DFT results

We ran HSE06 hybrid DFT on Hf2Ge [I4/mcm] and found that its theoretical bandgap energy is 0.0 eV. Measurements on it find a band gap of 0 eV (metallic, no gap).

We ran DFT (PBEsol) on the CaSe2O5 (001) surface [C2/c, #15] (13.4 Å thin film) and found that its theoretical bandgap energy is 3.3 eV.

We ran HISS on the Ca2RuZn6 (0001) surface [P-3m1, #164] (11.6 Å thin film) and found that its theoretical bandgap energy is 0.0 eV.

We ran DFT (PBEsol) on the Ta4CN (010) surface [C2/m, #12] (4.6 Å thin film) and found that its theoretical bandgap energy is 0.0 eV.